First-principles data

crystal; space group; case; method; calculated lowest direct band-gap energy E_dir [eV]; measured
Al4AsSb2P; Pm, #6; -; PBEsol; 0.392; -
potassium bismuth hafnium oxide (KBiHf2O6); Pmm2, #25; -; PBEsol; 3.200; -
trigonal K3NaCr2O8; -; -3% uniaxial strain along [0001], other dimensions held; PBEsol; 2.916; -
wurtzite aluminium nitride; -; -; PBEsol0; 6.087; band gap = 6.2 eV (2H, direct)
magnesium germanium nitride; P3m1, #156; +3% uniaxial strain along [0001], other dimensions held; HSE06@PBE; 1.394; MgGeN2 (Pna21): band gap = 4.28 eV (film, optical transmittance)
gallium aluminum oxide (GaAlO3); Cm, #8; +1.5% biaxial strain in the (001) plane; PBE0@PBE; 5.627; GaAlO3 (alloy, R-3c): band gap = 6.45 eV (film, XPS energy-loss onset)
wurtzite cadmium monosulfide; P6_3mc, #186; -0.8% biaxial strain in the (0001) plane; HSE06; 1.920; unstrained CdS (hexagonal (wurtzite), P63mc): band gap = 2.44 eV (powder, UV-Vis diffuse reflectance)
GaAlN2; P3m1; +2% biaxial strain in the (0001) plane, other dimensions held; GW (G0W0 from PBE); 3.975; -
SnSi3Ge4; Pmm2; -; HSE06; 0.844; -
GaAl2B2As5; Imm2; -1% uniaxial strain along [100]; HSE06; 1.189; -
Ga4TeSe2S; R3m, #160; +4.5% biaxial strain in the (0001) plane; optB88-vdW; 0.414; -
Hf3Zr3N4O6; Cm, #8; +1% uniaxial strain along [010]; r2SCAN; 3.428; -
scandium gallium aluminum oxide (Sc2GaAlO6); R3, #146; -3% biaxial strain in the (0001) plane; PBEsol; 4.491; -
cubic aluminium antimonide; -; -; GW (G0W0 from PBE); 2.352; smallest direct gap = 2.15 eV
hafnium(IV) silicate; P-4m2, #115; at 5 GPa; GLLB-SC; 5.341; -
4H-zinc monosulfide; -; -; LDA; 1.951; band gap = 3.85 eV (4H)
BiSb3Se6; -; two-dimensional crystal; LDA; 0.873; -
PbZnSSe; P3m1, #156; at 2 GPa; PBEsol; 0.921; -
ordered GeS0.125Se0.875; Cm, #8; -2.25% uniaxial strain along [010]; rev-vdW-DF2; 0.796; -
As2Te2S; R3m, #160; -; GW (G0W0 from PBE); 0.364; -
4H-SiC; P63mc; +1.5% biaxial strain in the (0001) plane; LDA; 3.303; unstrained SiC (3C, F-43m): smallest direct gap = 6.0 eV (298 K)
La2NCl3; Ibam, #72; -; PBEsol; 3.284; -
ordered In0.5Ga0.5P; P3m1, #156; +0.8% biaxial strain in the (0001) plane; GW (G0W0 from LDA); 0.957; unstrained In0.5Ga0.5P (alloy, F-43m): band gap = 1.9 eV (298 K, direct, random alloy (disordered Ga/In))
rubidium tantalum niobium oxide (Rb2TaNbO6); Fm-3m, #225; -; PBE0; 3.744; -